First-principles data

[GGA-PBEsol] rhombohedral Ge3Si (space group R3m, No. 160) (remark: without LO-TO splitting): highest phonon wavenumber at q = 0 (without LO–TO splitting) = 394 1/cm
[BLYP] MgCr2O4 (space group Fd-3m) (remark: not the ground state): magnetic moment per atom = 0.86 μB/atom
[optB88-vdW] rhombohedral Hf2Zr2C3As (space group R-3m, No. 166): average volume per atom = 14.6 Å³/atom
[PW91] cubic NbMoCo4 (space group F-43m, No. 216), uniaxial ε_[111] = +3%, ε_⊥ = 0: computed electronic band gap = 0.00 eV
[GGA-PBE] monoclinic GeSiO4 (space group P21/c, No. 14): average volume per atom = 8.9 Å³/atom
[MACE-MPA-0 (machine-learned potential)] hexagonal CoAg (space group P-6m2, No. 187): bulk modulus = 135 GPa
[WC] alpha-LiAlO2 (remark: without LO-TO splitting): highest phonon wavenumber at q = 0 (without LO–TO splitting) = 724 1/cm
[r²SCAN] orthorhombic Cu2InAlO4 (space group Imm2, No. 44), under biaxial strain of +0.5% in the (100) plane: computed electronic band gap = 1.13 eV
[r²SCAN] rhombohedral MgZn3O4 (space group R3m, No. 160): unit-cell parameter a = 3.223 angstrom, cell parameter along the c axis = 31.48 angstrom, mass per unit volume = 5.002 g cm⁻³, mean distance to the closest neighbouring atom = 1.969 angstrom
[revPBE+D3(BJ)] fluorite CaF2, under uniaxial strain of +3% in the [001] direction: average volume per atom = 14.3 Å³/atom; vs measured: unstrained CaF2 (Fm-3m): volume 13.58 Å³/atom (diffraction)
[rev-vdW-DF2] CdI2-type FeBr2 (space group P-3m1): electronic density of states near the Fermi level (within about 0.2 eV) = 0.942 states/eV per atom, average v_F = 1.228 10⁵ m/s, DOS spin polarization near E_F = -100 %, maximum atom-resolved spin moment = 3.452 μ_B; vs measured: ordered moment 3.9 μB (for Fe)
[GGA-PBEsol] rhombohedral Y2Sc2InN5 (space group R3m, No. 160): unit-cell parameter a = 3.314 angstrom, cell parameter along the c axis = 40.02 angstrom, mass per unit volume = 5.921 g cm⁻³, mean distance to the closest neighbouring atom = 2.308 angstrom